Simulation summary

Calculations on CoFe5NiPt (space group P4/mmm, no. 123) (-0.8% uniaxial strain along [010]) with DFT (PBEsol) yield a lattice parameter c of 7.257 angstrom, a density of 10.50 g/cc, a nearest-neighbor distance averaged over all atoms of 2.479 angstrom, a minimum first-shell coordination distance d_min of Pt of 2.540 angstrom, a longest Pt bond length in the first coordination shell of 2.646 angstrom and a strain averaged over the two transverse directions of 0.370 %. Calculations on AlN2Sc (space group R-3m, no. 166) (+1% biaxial strain in the (11-20) plane) with DFT (PBE) yield a mean atomic volume of 10 Å^3/atom. Calculations on FPbSbSn (space group Amm2, no. 38) with rev-vdW-DF2 yield a lattice parameter a of 3.371 angstrom, a cell length b of 4.087 angstrom, a lattice parameter c of 15.49 angstrom, a density of 7.262 g/cc and a nearest-neighbor distance averaged over all atoms of 2.869 angstrom. With DFT (r2SCAN), we obtain for full-Heusler Co2MnSi a mean atomic volume of 11 Å^3/atom. Experiment gives it a volume of 11.09 Å³/atom (diffraction).